crystal, space group, system, functional, remark, result, experiment
rhombohedral ordered BaS0.5Te0.5, "R3m, rhombohedral", -, MS2, -, ΔE (vs. R-3m phase) 55.16 meV/atom, -
orthorhombic Ba2Sr2O3, "Cmm2, orthorhombic", -, LDA, doubtful: the gap is so narrow that the bands may be inverted, direction-averaged hole mass mh (harmonic mean) 0.721 mₑ, -
tetragonal Fe3Cu, "I4/mmm, tetragonal", -, GGA-PBEsol, -, lowest q = 0 optical phonon frequency ν_opt (minus sign if imaginary) 213.6 cm⁻¹, -
orthorhombic ordered Hg0.6Zn0.4Te, "Imm2, orthorhombic", -, r2SCAN+D4, doubtful: the gap is so narrow that the bands may be inverted, electron effective mass m* 0.03 mₑ, -
hexagonal InGaO3, "P6_3/mmc, hexagonal", -, r²SCAN, -, lattice parameter along the a axis 3.321 Å; cell parameter along the c axis 12.04 Å; density ρ 6.713 g/cm^3; mean distance to the closest neighbouring atom 1.988 Å; minimum first-shell coordination distance d_min of Ga 1.917 Å; first-shell Ga bond distance (max.) 1.958 Å, "a = 3.31, c = 12.039 Å (database record of J. Inorg. Nucl. Chem. 30)"
hexagonal TiNbCAs, "P6_3mc, hexagonal", -, LDA, -, formation enthalpy -0.92 eV atom⁻¹, -
orthorhombic GaB4As4Sb, "Imm2, orthorhombic", constrained to the GaB4P4Sb lattice, optB88-vdW, -, mean density of states in a window of roughly ±0.2 eV centred on EF 0.018 states/eV per atom, -
tetragonal SnC, "P4_2/mnm, tetragonal", -, r2SCAN+D3(BJ)-ATM, without LO-TO splitting, ω_max(Γ) 702 cm⁻¹, -
PbF2, Fm-3m, -, HSE12, -, calculated band gap 6.14 eV, "band gap 5.0 eV (CaF2 type, approximate)"
rhombohedral CaHfO3, "R3c, rhombohedral", -, GGA-PBEsol, doubtful: two programs disagree under PBEsol; without LO-TO splitting, ω_max(Γ) 782 cm⁻¹, -
trigonal PdAuIn2, "P-3m1, trigonal", biaxially strained by +1.5% in the (0001) plane, HSE, -, volume per atom 21.9 Å³/atom, -
monoclinic Rh3Pd2PtO6, "C2/m, monoclinic", -, r2SCAN+rVV10, doubtful: it includes the strain energy of another functional's geometry, formation enthalpy -0.79 eV atom⁻¹, -
cubic KCdIrH6, "F-43m, cubic", -, r²SCAN, -, formation enthalpy -0.20 eV atom⁻¹, -
orthorhombic SrMg3Ga, "Cmcm, orthorhombic", -, GGA-PBEsol, -, volume per atom 26.1 Å³/atom, -
NbSiAs, P4/nmm, "-3% biaxial strain in the (110) plane, other dimensions held", r²SCAN, -, total EPC strength λ 0.185; electronic mean free path ℓ at 300 K 14.29 nm, -
rhombohedral Zr2ZnN, "R-3m, rhombohedral", -, optB88-vdW, -, volume per atom 16.2 Å³/atom, -
rhombohedral ordered TiNiGe0.5Si0.5, "R3m, rhombohedral", constrained to the Ti2Pt2GeSi lattice, HSE, without LO-TO splitting, ω_max(Γ) 280 cm⁻¹, -
monoclinic Ag2Au2SnPbO4, "C2, monoclinic", -, DD-r2SCANH, -, calculated band gap 1.73 eV, -
In3Ga2Al2As7, R3m, -, LDA, -, formation enthalpy -0.31 eV atom⁻¹, -
cubic Zr3Sn, "Pm-3m, cubic", -, HSE, -, mean density of states in a window of roughly ±0.4 eV centred on EF 0.910 states/eV per atom; maximum zone-centre phonon frequency ω_max of the modelled cell 191.7 cm⁻¹, -
B3 MgSe, -, -, DD-r2SCANH, -, calculated band gap 4.47 eV, "band gap 4.05 eV (zinc blende, 300 K)"
3R-TaS2, -, "(0001) plane strained biaxially by +2%, remaining dimensions unchanged", rVV10, without LO-TO splitting, ω_max(Γ) 378 cm⁻¹, "unstrained TaS2 (2H, P63/mmc): highest zone-centre phonon 400 cm⁻¹ (Raman spectroscopy)"
orthorhombic ordered Zn0.75Hg0.25S0.75Te0.25, "Pmm2, orthorhombic", -, HSE, -, calculated band gap 0.92 eV, -
orthorhombic Pb3SeO4I2, "Amm2, orthorhombic", -, GGA-PBEsol, -, volume per atom 21.4 Å³/atom, -
cubic BaY2O4, "Fd-3m, cubic", -, LAK, doubtful: it includes the strain energy of another functional's geometry, formation enthalpy -3.62 eV atom⁻¹, -
RbNaCdF6, P312, +3% shear strain between [11-20] and [0001], HSE, doubtful: the cell isn't fully relaxed, mean density of states in a window of roughly ±0.2 eV centred on EF 1.170 states/eV per atom; strain energy per atom 0.136 meV/atom; tangential stress 0.544 GPa, -
Sc6Au4AlIn, I4/mmm, -, GGA-PBEsol, -, formation enthalpy -0.71 eV atom⁻¹, -
tetragonal Au3Mn2, "I4/mmm, tetragonal", -, HSE12, not the ground state, calculated band gap 0.00 eV, -
rhombohedral Rb4MgP2, "R-3m, rhombohedral", -, r²SCAN, -, "lowest q = 0 optical phonon frequency ν_opt (minus sign if imaginary) 39.05 cm⁻¹; average κL at 300 K 0.835 W/m·K; κL (⊥ c, 300 K) 0.910 W/m·K; lattice thermal conductivity parallel to c (300 K) 0.684 W/m·K; direction-averaged lattice contribution to the thermal conductivity at 300 K with every element isotopically pure 0.836 W/m·K", -
rhombohedral YNiZn4, "R3m, rhombohedral", -, SevenNet-l3i5 (machine-learned potential), -, lowest q = 0 optical phonon frequency ν_opt (minus sign if imaginary) 53.61 cm⁻¹, -
orthorhombic MgAgZn2, "Cmmm, orthorhombic", -, MACE-MPA-0 (machine-learned potential), -, lowest q = 0 optical phonon frequency ν_opt (minus sign if imaginary) 57.76 cm⁻¹, -
CaZn3S4, Amm2, -, r2SCAN+D3(BJ), doubtful, direction-averaged hole mass mh (harmonic mean) 0.623 mₑ, -